Calculated properties

ZnAl2Se4 (I-4) was studied in r2SCAN+rVV10, where its bulk modulus equals 47 GPa. Experimentally, it has a bulk modulus of 43.7 GPa (defect chalcopyrite, second-order Birch-Murnaghan fit, high-pressure X-ray diffraction).
copper nickel cobalt telluride (CuNi₂CoTe₈) (P3̄m1) was studied in r2SCAN+rVV10, where its bulk modulus equals 59 GPa.
MgGeO3 (P-31c) was studied in r2SCAN, where its bulk modulus equals 176 GPa. Measurements on MgGeO3 (ilmenite, R-3) find a bulk modulus of 187 GPa.
Within r2SCAN+rVV10, BiClO₂Sr (I4mm) is found to have a bulk modulus of 46 GPa.
CsN₃₆Nb₆Si₁₈W₃ (P6̄m2) was studied in r2SCAN, where its bulk modulus equals 72 GPa.
Within r2SCAN+rVV10, Ca2BeAs2 (Ibam) is found to have a bulk modulus of 60 GPa.
Within r2SCAN, scandium hafnium nitride (Sc₃Hf₄N₈) (R3̄m) is found to have a bulk modulus of 216 GPa.
La₂NiO₆Si (R3̄) was studied in r2SCAN, where its bulk modulus equals 190 GPa.
ScRe3N6 (P63/mcm) was studied in r2SCAN, where its bulk modulus equals 220 GPa.
As₅B₄Ga (I4̄) was studied in r2SCAN, where its bulk modulus equals 122 GPa.
Within r2SCAN, sodium calcium tantalum arsenide (Na₂CaTaAs₃) (Pnma) is found to have a bulk modulus of 37 GPa.
Within r2SCAN+rVV10, rubidium copper tantalum selenide (RbCu₂TaSe₄) (I4̄m2) is found to have a bulk modulus of 17 GPa.
Within r2SCAN+rVV10, potassium iridium aluminum arsenide (KIr₄Al₃As) (P4/nmm) is found to have a bulk modulus of 78 GPa.
TaNbAu2 (P4mm) was studied in r2SCAN, where its bulk modulus equals 196 GPa.
O₆Rb₃TeY (R3̄c) was studied in PBEsol, where its bulk modulus equals 48 GPa.
InLaS₃SeSr (Pnma) was studied in r2SCAN+rVV10, where its bulk modulus equals 65 GPa.